{"compound": "hexagonal CdSe", "method": "HSE06@PBE", "calculated smallest direct gap [eV]": 1.472, "experimental value": "band gap 1.74 eV (300 K)"}
{"compound": "(100)-oriented In₅PAs₄ surface", "space_group": "I-4m2, #119", "system": "t_film = 4.3 Å", "method": "LDA", "calculated smallest direct gap [eV]": 1.428}
{"compound": "Al4P2AsSb", "space_group": "R3m", "system": "(11-20) surface, 10.0 Å film", "method": "HSEsol", "calculated smallest direct gap [eV]": 1.320}
{"compound": "ThGeO₄", "space_group": "I4₁/amd, #141", "method": "HSE06+D3(BJ)", "calculated smallest direct gap [eV]": 5.996}
{"compound": "Bi2O2Te", "space_group": "I4/mmm", "system": "(101) surface, 3.8 Å film", "method": "r²SCAN", "calculated smallest direct gap [eV]": 1.595}
{"compound": "tungsten molybdenum telluride (WMoTe₄)", "space_group": "Cm, #8", "system": "2D sheet, 2 monolayers", "method": "HSE06", "calculated smallest direct gap [eV]": 1.520}
{"compound": "Hg2OI", "space_group": "C2/c", "system": "sheet, 1 layer", "method": "vdW-DF-cx", "remark": "doubtful: the cell's symmetry or starting geometry may have kept it from a lower structure", "calculated smallest direct gap [eV]": 1.877}
{"compound": "γ-InSe", "space_group": "R3m", "system": "sheet, 1 layer", "method": "HSE06@PBE", "calculated smallest direct gap [eV]": 2.374, "experimental value": "bulk InSe (rhombohedral, R3m): smallest direct gap 1.35 eV"}
{"compound": "rutile (TiO₂)", "system": "(101) face, t_film = 10.0 Å", "method": "HSE06", "calculated smallest direct gap [eV]": 3.625, "experimental value": "bulk TiO2 (rutile, P42/mnm): smallest direct gap 3.2 eV"}
{"compound": "InGaSbAs", "space_group": "R3m", "system": "(11-20) surface, 4.3 Å film", "method": "PBE+D3(BJ)", "calculated smallest direct gap [eV]": 1.501}
{"compound": "(0001)-oriented hexagonal LaCl₃ surface", "system": "t_film = 4.3 Å", "method": "GGA-PBEsol", "calculated smallest direct gap [eV]": 4.899, "experimental value": "bulk LaCl3 (P63/m): band gap 7.0 eV"}
{"compound": "tin sulfide (SnS₂)", "space_group": "I-42d, #122", "method": "GGA-PBEsol", "calculated smallest direct gap [eV]": 1.756, "experimental value": "SnS2 (CdI2 type (C6), P-3m1): smallest direct gap 2.88 eV (direct transition, optical absorption)"}